DFT results

| Compound | Space group | System | Method | Remark | Result | experimental value |
|---|---|---|---|---|---|---|
| TaPdSi | P-62m | - | MACE-MPA-0 (machine-learned potential) | - | lowest optical phonon at the zone centre (negative if imaginary) 85.29 cm⁻¹ | - |
| In₂Ga₃P₅ | No. 160 | - | DFT (PBEsol) | - | formation energy -0.30 eV/atom | - |
| NbCoCu4 | F-43m | - | hybrid DFT (HSE06) | - | theoretical band gap 0.00 eV | - |
| ScGaAl₂N₄ | No. 25 | - | mBEEF | - | electron effective mass 0.57 m_e | - |
| CaCuO₂ | No. 123 | (110) biaxial strain, ε_∥ = +1.6%, ε_⊥ = 0 | PBEsol+DMFT | - | largest lasting moment of a d shell in the paramagnet 0.251 μB; largest instantaneous moment of a d shell 0.794 μB; mass enhancement of the quasiparticles 2.145 | - |
| CsNaCdTe₂ | No. 119 | - | DFT (PBEsol) | - | density 4.972 g/cm³; mean distance to the nearest neighbour 3.153 Å; lattice constant a 4.758 Å; lattice constant c 15.45 Å; mean distance from the Te site to its 4 nearest neighbours 2.947 Å | - |
| Mg₃Sc₄Hf | No. 123 | - | DFT (r2SCAN) | - | resistivity at 300 K 46.8 μΩ cm | - |
| SrGa2O4 | C2 | - | DFT (r2SCAN) | - | electron effective mass 0.37 m_e | - |
| Rh2NiZn4 | I4/mmm | - | SevenNet-0 (machine-learned potential) | - | formation energy -0.30 eV/atom | - |
| SrCuP | No. 216 | - | MACE-MPA-0+D3(BJ) (machine-learned potential) | - | formation energy -0.33 eV/atom | - |
| CoSn₂ | No. 140 | under uniaxial strain of -1.2% in the [100] direction | PBEsol+DMFT | - | largest lasting moment of a d shell in the paramagnet 0.177 μB; largest instantaneous moment of a d shell 1.388 μB; mass enhancement of the quasiparticles 1.351 | - |
| Zr₂WSi₆ | No. 21 | lattice fixed to that of Ta₂WSi₆ | DFT (r2SCAN) | - | lowest optical phonon at the zone centre (negative if imaginary) 117.3 cm⁻¹ | - |
| Al₂S₃ | No. 156 | - | DD-RSH-CAM | - | theoretical smallest direct gap 3.770 eV | Al2S3 (α, P61): band gap 4.1 eV (300 K) |
| CaSi2Al2 | P4/nmm | - | DFT (PBEsol) | - | volume 19.6 Å³/atom | CaSi2Al2 (P-3m1): volume 21.11 Å³/atom (diffraction) |
| ZnTiF6 | Fm-3m | - | DFT (LDA) | doubtful | electron effective mass 6.16 m_e | - |
| HgBeS₂ | No. 8 | - | DFT (r2SCAN) | - | mean distance from the Be site to its 4 nearest neighbours 2.146 Å | - |